According to DFT-LDA, WVS4 [P-6m2] (remark: doubtful) has a formation enthalpy of -1.0 eV/atom. According to GGA-PBE, an ultrathin sheet of Bi2SeTe2 (+1% uniaxial strain in its plane, at right angles to a shortest lattice vector) (remark: doubtful) has an electron affinity of 5.0 eV. According to Stillinger-Weber (force field), ordered Cd0.25Hg0.75S0.875Se0.125 [No. 8] (remark: without LO-TO splitting) has a highest phonon wavenumber at q = 0 (without LO–TO splitting) of 366 1/cm. At the HSE06@PBE level, Al3P2As [No. 156] (-0.5% uniaxial strain along [0001]) shows a calculated energy band gap of 2.2 eV. According to GGA-PBEsol, Rb4PtPdC4 [No. 164] (-1.5% biaxial strain in the (0001) plane) has a (0001) out-of-plane strain of 0.110 %. At the GGA-PBE level, Al4PAs3 [Amm2] shows a directional harmonic mean hole mass ⟨1/mh*⟩⁻¹ of 0.253 m₀. According to SevenNet-0+D3(BJ) (machine-learned potential), RbKMnF4 [No. 107] (-1.5% biaxial strain in the (100) plane) has an average volume per atom of 17 A^3/atom. At the GGA-PBEsol level, In2AsN [No. 115] (-3% biaxial strain in the (001) plane) shows an average volume per atom of 21 A^3/atom. At the GGA-PBE level, Rh2O3(II)-type indium oxide (+1.5% biaxial strain in the (001) plane, other dimensions held) shows a calculated lowest direct band-gap energy E_dir of 0.607 eV. Measurements on unstrained In2O3 (cubic bixbyite, Ia-3) find a band gap of 2.7 eV (single crystal, photoemission). According to GW (G0W0 from LDA), zinc-blende ZnS [No. 216] (-3.6% biaxial strain in the (001) plane) has a calculated lowest direct band-gap energy E_dir of 3.398 eV. Measurements on unstrained ZnS (zincblende, F-43m) find a band gap of 3.66 eV (300 K, direct). At the GGA-PBE level, ZnGeAs2 (zinc germanium arsenide) [No. 115] shows a relative total energy (I-42d phase taken as zero) of 26.31 meV per atom. According to GGA-PBEsol, ordered Ge0.5Si0.5O2 [No. 186] has an average volume per atom of 19 A^3/atom. According to LDA (VWN), Sr2LaRuO6 [No. 148] (+3% biaxial strain in the (11-20) plane) has a magnetization M of 0.3 μB/atom. According to revPBE, an ultrathin sheet of ZnBi2Te4 has a directional harmonic mean hole mass ⟨1/mh*⟩⁻¹ of 0.424 m₀. According to GGA-PBE, Pb2ZrSnO6 [No. 123] has a calculated energy band gap of 2.4 eV. According to PET-OMat-S (machine-learned potential), ScFeRh [No. 74] has a G_Hill of 55.68 GPa, a VRH Young's modulus of 142.8 GPa, a Poisson's ratio (Hill) of 0.282, a vL (polycrystal) of 5.025 km/s, a polycrystalline transverse sound velocity of 2.767 km/s and a θD from elastic constants of 368.2 K.